## CuBS2 (space group I-42d)
MACE-MPA-0 (machine-learned potential) results
V/N: 14.3 Å³ per atom

## NiAs-type titanium monoantimonide (space group P6₃/mmc), P63/mmc symmetry prior to optimization
PET-OMAD-S (machine-learned potential) results
V/N: 21.3 Å³ per atom
measured: volume 22.91 Å³/atom (diffraction)

## trititanium aluminide (Ti₃Al) (space group P6₃/mmc), +1% [0001] uniaxial strain
PET-OMAD-S (machine-learned potential) results
V/N: 16.2 Å³ per atom
measured: unstrained Ti3Al (P63/mmc): volume 16.72 Å³/atom (300 K, diffraction)

## CdCuS₂ (space group P4̄m2), at 6 gigapascals
PBE results
V/N: 20.0 Å³ per atom